DFT results

Sr15Fe2Ti8O35 (C2/c, #15) / r²SCAN / mean atomic volume 12.8 Å³ per atom
AcWN3 (R3c, #161) / HSE / mean atomic volume 13.4 Å³ per atom
ZnBe3Se4 (Pm, #6) / r2SCAN+rVV10 / mean atomic volume 18.4 Å³ per atom
ordered Cs0.5Na0.5HfTa16Bi2 (P4mm, #99) / r2SCAN+rVV10 / mean atomic volume 20.2 Å³ per atom
CuHgBe2GaTe5 (P2_1, #4) / r2SCAN+rVV10 / mean atomic volume 26.3 Å³ per atom
CsZr4N5 (R-3m, #166) / GGA-PBEsol / mean atomic volume 13.8 Å³ per atom
Pa2ZrN3 (P-3m1) / r²SCAN / mean atomic volume 14.0 Å³ per atom
K3BiTe3 (P2_13, #198) / r2SCAN+rVV10 / mean atomic volume 38.7 Å³ per atom; vs lab value: volume = 39.82 Å³/atom (diffraction)